{"formula": "ZnIn2S2Se2", "sg": "Cmm2", "xc": "DFT-PBE", "volume [Å³ per atom]": 26.6}
{"formula": "Re2SeTe3", "sg": "P21/m", "xc": "rev-vdW-DF2", "volume [Å³ per atom]": 24.4}
{"formula": "ZrHfC2", "sg": "Pmmn", "xc": "MACE-MPA-0 (machine-learned potential)", "formation energy [eV atom⁻¹]": -0.95}
{"formula": "t-hafnium oxide", "case": "-2% (110) biaxial strain", "expt.": "unstrained HfO2 (P21/c): volume 11.53 Å³/atom (diffraction)", "xc": "DFT-PBEsol", "volume [Å³ per atom]": 10.4}
{"formula": "PbK2GeO4", "sg": "C2, monoclinic", "xc": "LAK", "electron band mass [m_0]": 1.24}
{"formula": "PbBaS2", "sg": "R-3m, rhombohedral", "xc": "DFT-PBEsol", "remark": "doubtful", "calculated electronic band gap [eV]": 1.74}
{"formula": "Al5YN6", "sg": "R32, rhombohedral", "xc": "PBE0", "calculated Eg^dir [eV]": 4.016}
{"formula": "NbBiSi2", "sg": "P6_3mc, hexagonal", "xc": "PBE+D3(BJ)", "formation energy [eV atom⁻¹]": 0.73}
{"formula": "Ge2Sb2S5", "case": "sheet", "xc": "DFT-r2SCAN", "mean in-plane stiffness (2D Young's modulus) [N/m]": 146.0}
{"formula": "TiCsBr3", "sg": "P6_3/mmc, hexagonal", "case": "+2% (0001) biaxial strain", "xc": "DFT-PBEsol", "calculated electronic band gap [eV]": 0.00}
{"formula": "NiFe5O8", "sg": "R-3m, rhombohedral", "case": "-0.5% (0001) biaxial strain", "xc": "DFT (LDA)", "remark": "not the ground state; doubtful: the cells may be in different spin or electronic states, so their differences needn't come from the stated change", "average DOS within approximately ±0.4 eV of the Fermi level [states/eV per atom]": 1.024, "spin polarization near EF [%]": -16.10, "maximum spin magnetic moment on a single atom [μ_B]": 3.609}
{"formula": "Zn7S6Se", "sg": "R3m", "xc": "DFT-PBE", "electron band mass [m_0]": 0.16}